crystal  symmetry  system  observed  theory  remark  result
LuMn$_{2}$AlAs  I4mm  -  -  DFT (PBEsol)  -  density ρ 8.135 g cm⁻³; average nearest-neighbor distance 2.510 angstrom; unit-cell edge length a 3.851 angstrom; cell length c 10.64 angstrom; average distance from the Lu site to its 16 nearest neighbors 3.139 angstrom
Ti$_{2}$AlN$_{3}$  C2/m  -  -  PET-OMat-S (machine-learned potential)  -  softest optical mode frequency at q = 0 (negative if unstable) 197.0 cm⁻¹
rutile TiO2  P42/mnm  -0.5% biaxial strain in the (001) plane  unstrained TiO2 (rutile, P42/mnm): highest zone-centre phonon = 826 cm⁻¹ (Raman-active B2g mode)  DFT-LDA  without LO-TO splitting  maximum zone-center phonon frequency (no LO-TO splitting) 834 cm⁻¹
NbReS$_{2}$Se$_{2}$  P$\bar{6}$m2  +1.5% (0001) biaxial strain  -  r2SCAN+D3(BJ)  -  unit-cell edge length a 3.400 angstrom; cell length c 12.26 angstrom; density ρ 6.779 g cm⁻³; average nearest-neighbor distance 2.501 angstrom; minimum first-shell distance around S 2.418 angstrom; longest S–neighbour distance in the first coordination sphere 2.418 angstrom
RbYCdN$_{2}$  P222  +1.2% (100) biaxial strain  -  PET-OMAD-S (machine-learned potential)  -  total energy per atom referenced to zero strain 1.937 meV/atom; half-trace of the in-plane stress tensor (compression negative) 1.075 GPa
SiO2  Fd-3m  -  SiO2 (rutile (stishovite), P42/mnm): highest zone-centre phonon = 967 cm⁻¹ (Raman scattering)  Tersoff (force field)  without LO-TO splitting  maximum zone-center phonon frequency (no LO-TO splitting) 1238 cm⁻¹
TiSiC2  R3m  +2.4% uniaxial strain along [0001]  -  DFT (PBEsol)  -  unit-cell edge length a 3.153 angstrom; cell length c 16.37 angstrom; density ρ 3.532 g cm⁻³; average nearest-neighbor distance 1.940 angstrom; minimum first-shell distance around Ti 1.998 angstrom; longest Ti–neighbour distance in the first coordination sphere 2.109 angstrom
cubic antiperovskite Li$_{3}$OCl  -  -  -  PET-OMAD-S (machine-learned potential)  -  volume per atom 11.3 Å³ per atom
Si$_{4}$Ge$_{3}$C  P$\bar{4}$3m  +1% (111) biaxial strain  -  LDA+SOC  doubtful  DOS near E$_{F}$ (about ±0.2 eV) 0.062 states/eV per atom
Ru$_{2}$Ir$_{5}$Co$_{5}$  P3m1  -0.75% (0001) biaxial strain  -  DFT (PBEsol)  -  net magnetization 0.59 μ_B/atom
Au3InPd4  P-3m1  -  -  LAK  -  DOS near E$_{F}$ (about ±0.4 eV) 0.493 states/eV per atom
K2LiVS4  Fddd  +1% biaxial strain in the (001) plane  -  PBEsol+U  -  direction-averaged hole mass m$_{h}$ (harmonic mean) 1.725 m₀
HfCo$_{6}$Ge$_{4}$Si$_{2}$  P$\bar{6}$m2  +1% (11$\bar{2}$0) biaxial strain  -  MACE-MPA-0 (machine-learned potential)  -  total energy per atom referenced to zero strain 3.045 meV/atom; half-trace of the in-plane stress tensor (compression negative) 3.704 GPa
SnSi$_{9}$  R3m  -  -  r2SCAN meta-GGA  -  volume per atom 21.4 Å³ per atom
PbSnC$_{2}$  P$\bar{4}$m2  -  -  HSE06+D3(BJ)  -  computed E$_{gap}$ 0.51 eV
InGaN2  P3m1  -  In0.5Ga0.5N (alloy, wurtzite, P63mc): band gap = 1.75 eV (film, 295 K, optical absorption)  revPBE  -  computed E$_{gap}$ 0.40 eV
perovskite CdSnO$_{3}$  -  -  -  r2SCAN meta-GGA  -  longest Cd–neighbour distance in the first coordination sphere 2.835 angstrom
MgZnO$_{2}$  P$\bar{4}$m2  +1.5% biaxial (001) strain at constant perpendicular cell length  -  PBE+U+D3(BJ)  -  ⟨ε$_{∞}$⟩ 3.759
B2 RuAl  -  -1% (111) biaxial strain  -  rev-vdW-DF2  -  softest optical mode frequency at q = 0 (negative if unstable) 299.0 cm⁻¹
AgCuAl$_{3}$  Cm  +1.6% [100] uniaxial strain  -  r2SCAN meta-GGA  -  longest Cu–neighbour distance in the first coordination sphere 2.936 angstrom; mean strain normal to the load axis -0.673 %
KSrZrNbO$_{6}$  P4$_{2}$/mmc  -  -  r2SCAN meta-GGA  -  density ρ 4.977 g cm⁻³; average nearest-neighbor distance 2.175 angstrom; unit-cell edge length a 5.768 angstrom; cell length c 8.162 angstrom
Cs2NaBiI6  Fm-3m  +0.75% biaxial strain in the (111) plane  -  r2SCAN meta-GGA  -  total energy per atom referenced to zero strain 0.310 meV/atom; half-trace of the in-plane stress tensor (compression negative) 0.157 GPa
Ge3C  P3m1  -  -  GFN1-xTB (tight binding)  -  K$_{0}$ 95 GPa
HfTa$_{2}$C$_{3}$  I4/mmm  -  -  DFT (PBE)  -  K$_{0}$ 296 GPa